First-principles data

* Sn4S6TeSe [Cm]: rVV10 calculated band gap 0.00 eV
* Ag$_2$GeCdCl$_6$ [No. 146]: evGW0@r²SCAN calculated band gap 4.45 eV
* MgAcSiBr [No. 166]: LDA calculated band gap 0.75 eV
* Ba2AgCu2 [R-3m]: HSE06 calculated band gap 0.00 eV
* Mn2N [P63/mmc], +3.6% biaxial strain in the (0001) plane, other dimensions held: OFR2 calculated band gap 0.00 eV
* Nb$_3$CrC$_4$ [No. 221]: LDA calculated band gap 0.00 eV
* AgAuBr4 [C2/c]: HSE06+D3(BJ) calculated band gap 1.29 eV
* γ-P3N5 [Imm2], at 8 GPa: TASK calculated band gap 3.94 eV [measured: P3N5 (amorphous): optical gap = 5.1 eV (film, approximate value)]
* scheelite-type YVO$_4$, (100) biaxial strain, ε = -2%: DD-RSH-CAM calculated band gap 5.69 eV [measured: unstrained YVO4 (I41/amd): band gap = 3.7 eV (phosphor host, Eu activated)]
* Cs$_2$KAlH$_6$ [No. 225]: HSE06 calculated band gap 3.92 eV
* Re2MoS3Se2Te [Cm]: HSE06+D3(BJ) calculated band gap 0.65 eV
* diamond cubic Pb: PBEsol calculated band gap 0.00 eV [measured: Pb (Fm-3m): band gap = 0 eV (a metal, no gap)]
* Na$_4$Zn [No. 139]: HSE06 calculated band gap 0.00 eV
* In$_7$Al [No. 225]: LDA calculated band gap 0.00 eV
* CuAl2BiSe2 [I-4m2]: M05-2X calculated band gap 2.84 eV
* InAl$_2$P$_2$As [No. 119]: HSE06 calculated band gap 2.20 eV